[LDA] Ag1 Cu1 In2 S4 (I-4, #82): atomic volume = 22 Å^3/atom
[PET-MAD-S 1.6 (machine-learned potential)] ordered Cd0.5Hg0.5Se0.5Te0.5 (R3m, #160): atomic volume = 32 Å^3/atom
[MACE-MPA-0 (machine-learned potential)] ThCr2Si2-type SrCo2P2: atomic volume = 17 Å^3/atom; vs experiment: volume = 16.71 Å³/atom (diffraction)
[PBE] Hf1 Nb1 Ni1 Si4 Zr1 (P1, #1), 2 + 2 superlattice: atomic volume = 16 Å^3/atom
[PBE] ScInGaAlO6 (R3), 2 + 2 superlattice: atomic volume = 11 Å^3/atom
[PET-OMat-S+D3(BJ) (machine-learned potential)] ordered MoSe1.5Te0.5 (P3m1, #156): atomic volume = 21 Å^3/atom
[SevenNet-0 (machine-learned potential)] Al1 Ir2 Mg1 Y2 (Pmma, #51), 1 + 1 superlattice: atomic volume = 19 Å^3/atom
[AM05] ordered ZnSe0.5Te0.5 (P-4m2, #115): atomic volume = 25 Å^3/atom
[GFN1-xTB (tight binding)] ordered Ga0.5Al0.5P (P-4m2, #115): atomic volume = 22 Å^3/atom
[LDA] WMoSeSTe2 (P3m1), 2 + 2 superlattice: atomic volume = 21 Å^3/atom
[CHGNet 0.3.0 (machine-learned potential)] wurtzite ZnO (P63mc): atomic volume = 12 Å^3/atom; vs experiment: volume = 11.80 Å³/atom (diffraction)
[GFN1-xTB (tight binding)] Si2 Sn1 (I4_1/amd, #141): atomic volume = 25 Å^3/atom